Compound & Space group & System & Theory & Remark & Calculated energy gap [eV] & experimental value \\
\hline
SbScSnTe4 & R3m, No. 160 & atomically thin sheet, 1 layer & vdW-DF2 & - & 0.66 & - \\
hydrophilite (CaCl2) & - & - & DFT-r2SCAN & - & 6.07 & band gap 10.5 eV (single crystal, XPS and quantum yield) \\
MoTaW(110) surface & I4mm, No. 107 & 9.0 Å film & DFT-PBE & - & 0.00 & - \\
Al2ILa2(11-20) surface & P63/mmc, No. 194 & 8.7 Å film & r2SCAN+SOC & - & 0.00 & - \\
Ga4PSb3 & P-43m, No. 215 & - & DFT-r2SCAN & - & 0.21 & - \\
BIn2(001) surface & Pnnm, No. 58 & 5.7 Å film & DFT-PBE & - & 0.00 & - \\
GaAlO3 & R-3 & - & GW (G₀W₀@PBE) & - & 6.73 & GaAlO3 (alloy, R-3c): band gap 6.45 eV (film, XPS energy-loss onset) \\
orthorhombic tridymite (O2Si) & C2221, No. 20 & (110) surface, 13.1 Å film & HSE06@PBE & - & 3.68 & bulk O2Si (phase not stated): band gap 9.0 eV (300 K) \\
thortveitite-type Mn2O7P2 & - & - & PBE0 & not the ground state & 5.27 & - \\
marcasite-type OsP2 & - & - & DFT-HSE06 & - & 1.43 & band gap 1.2 eV (C18) \\
As2Ga3P & P63mc, No. 186 & - & HSE06@PBE & - & 1.50 & - \\
β-I2Pt & P21/c, No. 14 & - & HSE06@PBE & - & 1.82 & - \\
Mo3Nb2 & - & (100)-oriented slab, about 13 Å thick ({211} on the underlying cubic axes), with Re for the outermost Mo & DFT (LDA) & - & 0.00 & - \\
AsB & P3m1, No. 156 & atomically thin sheet, 3 layers & GLLB-SC & - & 1.08 & bulk AsB (cubic (zinc blende), F-43m): band gap 1.82 eV (single crystal, 300 K, UV-visible absorption) \\
AlAuC2N4(010) surface & C2/m, No. 12 & 7.9 Å film & DFT-HSE06 & - & 3.55 & - \\
CdMg & - & (110)-oriented slab, about 8 Å thick, with Ca for the outermost Cd & DFT (LDA) & - & 0.00 & - \\
epsilon-NTi2(001) surface & P42/mnm, No. 136 & 4.6 Å film & DFT-PBEsol & - & 0.00 & - \\
TaVP2 & Imm2 & (100) surface, 9.6 Å film & rVV10 & - & 0.00 & - \\
AsIn3N2(100) surface & Imm2, No. 44 & 3.7 Å film & DFT (LDA) & - & 1.54 & - \\
B1 AlN(001) surface & - & 4.0 Å film & DFT-PBE & - & 3.07 & bulk AlN (P63mc): band gap 6.28 eV \\
Ba3GeO5 & I4/mcm, No. 140 & - & HSE06@PBE & - & 4.38 & - \\
HfO6Pb2Zr & P4mm, No. 99 & - & DFT-HSE06 & - & 3.24 & - \\
Ge2HfO8Ti & I-4m2, No. 119 & - & HSEsol & - & 4.30 & - \\
LaNiBN & P4/nmm & (001) surface, 22.1 Å film & DFT (LDA) & - & 0.00 & bulk LaNiBN (P4/nmm): band gap 0 eV (a metal, no gap) \\